Calculated properties

With PET-OMAD-S (machine-learned potential), we obtain for HfPtSi (Pnma) a bulk elastic modulus of 187 GPa.

Calculations on the potassium chloride KCl with GGA-PBEsol yield a cell volume per atom of 30.5 Å³/atom. Measurements on it find a volume of 31.08 Å³/atom (298 K, diffraction).

Calculations on the sodium strontium antimonide NaSrSb (No. 189) with GGA-PBEsol yield a calculated electronic band gap of 0.94 eV.

With revTPSS, we obtain for zinc-blende MgSe a cell volume per atom of 26.6 Å³/atom.

With GGA-PBEsol, we obtain for 3R delafossite YCuO₂ a cell volume per atom of 15.1 Å³/atom.

Calculations on scheelite-type SrMoO₄ with LDA yield a formation enthalpy of -2.87 eV per atom. As measured, SrMoO4 (I41/a) has a formation enthalpy of -1561.1 kJ/mol, or -2.6966 eV/atom (298 K).

Calculations on the zinc oxide ZnO ((0001) in-plane biaxial strain of -2.25%) with rigid-ion Morse (force field) yield an elastic strain energy of 7.566 meV atom⁻¹ and a mean in-plane stress (negative in compression) of -4.792 GPa.

Calculations on rock-salt ZrN (Fm-3m) with GGA-PBEsol yield a DOS near EF (about ±0.2 eV) of 0.326 states/eV per atom, a mean Fermi speed of 10.38 10⁵ m/s, a Drude plasma energy ħω_p averaged over directions of 8.926 eV and an orientation-averaged ρλ product of 6.541 10⁻¹⁶ Ω m². Experiment gives ZrN (Fm-3m) a plasma energy of 8.07 eV (film, 295 K, Drude-Lorentz fit to published optical spectra).